SeO3 (Cmcm), at 4 GPa
functional: DD-PBE0
calculated electronic band gap: 5.46 eV

Li2ZnBr2I2 (P1), +1% uniaxial strain along [010]
functional: hybrid DFT (HSE06)
calculated electronic band gap: 4.55 eV

Al5GaP5As (Pmm2), [001], [010] shear strain component = +2.25%
functional: SCAN+rVV10
calculated electronic band gap: 1.63 eV

Ni2W2Si3Ge (P4mm), [100], [001] shear strain component = +4.5%
functional: hybrid DFT (HSE06)
calculated electronic band gap: 0.00 eV

Ag2TeCl6 (R3), R3 site ordering, fraction of unlike pairs = 33%
functional: HSE06+D3(BJ)
remark: doubtful: a label or description may not fit the structure that was computed
calculated electronic band gap: 2.03 eV

Hg2ZnSeTe2 (P3m1), 6 GPa
functional: r²SCANh
calculated electronic band gap: 0.31 eV

NbSi2C3 (P3m1)
functional: MS2
calculated electronic band gap: 0.00 eV

Ca3CrN3 (Cmcm), in the unit cell of Ca3TiN3
functional: PBEsol+DMFT
calculated electronic band gap: 0.00 eV

CsKTeSe (P3m1)
functional: PBEsol+D3(BJ)
calculated electronic band gap: 0.63 eV

RbKAg2Cl6 (P-1), 2 GPa
functional: hybrid DFT (HSE06)
calculated electronic band gap: 0.00 eV

Ca2Rh3Zn (R-3m), +2% uniaxial strain along [0001]
functional: DFT (PBEsol)
calculated electronic band gap: 0.00 eV

Pb2CdSnSe4 (R-3m)
functional: HISS
calculated electronic band gap: 0.72 eV

Ti3MoAl2 (P4/mmm), 6 GPa
functional: DFT (r2SCAN)
calculated electronic band gap: 0.00 eV

La4FeCuCo2Ge8 (Cm), under biaxial strain of -1.5% in the (001) plane
functional: hybrid DFT (HSE06)
calculated electronic band gap: 0.00 eV

Ga4AlAs5 (I-4), under biaxial strain of +1% in the (001) plane
functional: HSE06@PBE
calculated electronic band gap: 1.36 eV
expt.: Al0.2Ga0.8As (alloy, F-43m): band gap 1.76 eV (film, low temperature, -400 mV bias, photocurrent onset)

Ba4Al6O12Te (I-43m)
functional: PBEsol0
calculated electronic band gap: 4.30 eV

Ni2AuAl4 (R-3m)
functional: DFT (r2SCAN)
calculated electronic band gap: 0.00 eV

ScNi3Ga2 (P63/mmc)
functional: hybrid DFT (HSE06)
calculated electronic band gap: 0.00 eV

ZrTe5 (Cmcm), +1.5% uniaxial strain along [001]
functional: HSE06+D3(BJ)
calculated electronic band gap: 0.00 eV
expt.: unstrained ZrTe5 (Cmcm): band gap 0.04 eV (255 K, ARPES)

Co3Ga (Cmcm), in the unit cell of Co3Si
functional: hybrid DFT (HSE06)
remark: doubtful: it relaxed to a cell whose proportions differ from the given one's by over 8%
calculated electronic band gap: 0.00 eV

Li8TiSnO8 (Amm2)
functional: hybrid DFT (HSE06)
calculated electronic band gap: 5.29 eV

Cu2ZnSiS2Se2 (Fmm2)
functional: hybrid DFT (HSE06)
calculated electronic band gap: 2.01 eV

ZrCoNiZn (F222), +3% biaxial strain in the (110) plane
functional: WC
calculated electronic band gap: 0.00 eV

TiIr4In3 (I4/mmm)
functional: r²SCAN-L
calculated electronic band gap: 0.00 eV